Simulation summary

Within LDA, GeSi₃O₈ [C2/m] is found to have a volume per atom of 8.1 A^3/atom.
Within LDA, CrPCl [P6̄m2] (P = 2 GPa) is found to have a volume per atom of 17.7 A^3/atom.
strontium nickel molybdate (Sr₂NiMoO₆) [I4/m] was studied in PET-OMat-S (machine-learned potential) (remark: not the ground state), where its volume per atom equals 12.6 A^3/atom. Experiment gives Sr2NiMoO6 (I4/m) a volume of 12.16 Å³/atom (diffraction).
Within GGA-PBEsol, Fe₃Co₆InAl₂ [Immm] (biaxial ε∥ = -2.4%, (001) plane) is found to have a volume per atom of 11.3 A^3/atom.